* V3BiSb (space group R-3m): DFT (LDA) volume 17.4 Å³ per atom
* beta-germanium(IV) nitride (space group P6_3/m, hexagonal): PBE+D3(BJ) volume 12.6 Å³ per atom
* wurtzite CuCl (space group P63mc): MACE-MPA-0 (machine-learned potential) volume 20.1 Å³ per atom; vs expt.: volume = 21.25 Å³/atom (diffraction)
* ellisite (Tl3AsS3): DFT-PBE volume 29.2 Å³ per atom; vs expt.: volume = 26.41 Å³/atom (diffraction)
* GaInSeTe (space group R3m, rhombohedral): PET-OMat-S+D3(BJ) (machine-learned potential) volume 29.4 Å³ per atom
* NbMoW2Se8 (space group Pmm2): DFT (LDA) volume 19.9 Å³ per atom
* PtPdGeSi (space group Pmc21): DFT-PBE volume 16.0 Å³ per atom
* ZnMg2 (space group P-62m, hexagonal): PET-OMat-S (machine-learned potential) volume 19.7 Å³ per atom
* Cu2ScY (space group P4/mmm, tetragonal): DFT (LDA) volume 17.7 Å³ per atom
* bcc molybdenum: DFT-PBE volume 15.8 Å³ per atom; vs expt.: volume = 15.59 Å³/atom (diffraction)
* η2-AlCu (space group C2/m): DFT (r2SCAN) volume 13.7 Å³ per atom; vs expt.: volume = 14.03 Å³/atom (diffraction)
* CdAg (space group P-6m2, hexagonal): DFT-PBEsol volume 18.3 Å³ per atom; vs expt.: CdAg (Pm-3m): volume = 18.46 Å³/atom (diffraction)
* β-Sn3N4 (space group P63/m): DFT (r2SCAN) volume 16.6 Å³ per atom
* Sr2H2BrCl (space group P4mm, tetragonal): DFT-PBE volume 21.3 Å³ per atom
* PtPdSi2 (space group P21/m): DFT-PBE volume 15.2 Å³ per atom
* Ga4Sb3P (space group P-43m, cubic): PBE+D3 volume 27.3 Å³ per atom
* zinc-blende SiGe (space group F-43m): SCAN volume 21.3 Å³ per atom
* Hf2Ta3 (space group C2/m): rev-vdW-DF2 volume 19.5 Å³ per atom
* Ga3AlP4 (space group P-43m, cubic): PET-MAD-S 1.6+D3(BJ) (machine-learned potential) volume 20.0 Å³ per atom
* Zn3Cd (space group Imm2): DFT-PBEsol volume 16.1 Å³ per atom
* SnHfGe2O8 (space group I-4m2, tetragonal): MACE-MPA-0 (machine-learned potential) volume 11.9 Å³ per atom
* Nb2Ag6K3PS12 (space group I222, orthorhombic): DFT-PBE volume 25.0 Å³ per atom
* IrCo2Mn3Ge6 (space group Cmmm, orthorhombic): DFT-PBEsol volume 14.5 Å³ per atom
* GeCSi6 (space group Cm, monoclinic): SevenNet-l3i5 (machine-learned potential) volume 18.4 Å³ per atom
* GaZrHf2 (space group Pmm2, orthorhombic): DFT (LDA) volume 19.3 Å³ per atom
* FeCo2Pd (space group P4mm): DFT-PBE volume 12.4 Å³ per atom
* Ga3BP4 (space group P-43m): DFT-PBEsol volume 17.7 Å³ per atom
* GaInAsSb (space group P3m1, trigonal): PET-OMat-S (machine-learned potential) volume 30.2 Å³ per atom
* SnSi2GeO8 (space group P-1, triclinic): rigid-ion Morse (force field) volume 9.5 Å³ per atom
* NbTa5N6 (space group P-62m, hexagonal): DFT (r2SCAN) volume 11.4 Å³ per atom
* NbTaO5 (space group Cm, monoclinic): DFT-PBEsol volume 13.8 Å³ per atom
* HgCdTe2 (space group Pmc2_1, orthorhombic): DFT (r2SCAN) volume 35.4 Å³ per atom